First-principles data

According to DFT (PBEsol), cristobalite-like boron phosphate ((110) biaxial strain, ε = +0.5%) has a shear modulus (Hill average) of 59.72 GPa, a Young's modulus (Hill average) of 131.9 GPa, an energy relative to the unstrained cell of 0.218 meV/atom, a mean in-plane stress, positive in tension of 0.824 GPa and a Poisson's ratio (Hill average) of 0.104.
According to DFT-LDA, rock-salt zinc oxide (at 3 gigapascals) has a hole mass (harmonic mean over directions) of 0.730 m_e. When ZnO (wurtzite, P63mc) at ambient pressure is measured, the hole mass is 0.6 m_e (298 K).
At the DFT (PBEsol) level, L12 TiPd3 shows a volume of 14.4 Å³/atom. When it is measured, the volume is 13.94 Å³/atom (diffraction).
At the DFT (PBE) level, Cs2IBr (P4/mmm) shows a volume of 43.9 Å³/atom.
At the DFT (PBEsol) level, hexagonal WC (P-6m2) (+2.4% uniaxial strain along [0001], other dimensions held) shows a resistivity from phonons at 300 K (in the basal plane) of 14.07 μΩ cm, a resistivity from phonons at 300 K (along c) of 9.474 μΩ cm, an electron-phonon coupling constant λ of 0.132 and an electrons' mean free path at 300 K of 26.05 nm. When unstrained WC (P-6m2) is measured, the resistivity is 19 μΩ cm and the resistivity is 19.2 μΩ cm (printed as conductivity).
According to DFT (PBEsol), PtPbSeTe (R3m) has a volume of 24.9 Å³/atom.
According to DFT (PBE), antifluorite lithium selenide (Fm-3m) (uniaxial strain ε = +2% along [111]) has a computed smallest direct gap of 3.256 eV.
According to PBE+D3(BJ), HgMgS2 (P-4m2) (uniaxial strain ε = -2% along [001]) has a computed band gap of 1.11 eV.
According to DFT-LDA, β-lithium antimonide ((001) biaxial strain, ε = +0.8%) has an electron effective mass of 0.38 m_e.
According to DFT (PBEsol), ZrTiN2 (P-6m2) has a volume of 10.6 Å³/atom.
At the r2SCAN meta-GGA level, WHfN (P3m1) shows an elastic constant C13 of 189.6 GPa, an elastic constant C33 of 469.4 GPa, an elastic constant C44 of 127.0 GPa, a Drude plasma energy (mean over directions) of 5.141 eV, a Drude plasma energy (in the basal plane) of 4.930 eV and a Drude plasma energy (along c) of 5.538 eV.
At the WC level, Mo3Ag (Cmmm) shows a density of states within about 0.2 eV of the Fermi level of 0.668 states/eV per atom and a mean Fermi velocity of 5.838 10⁵ m/s.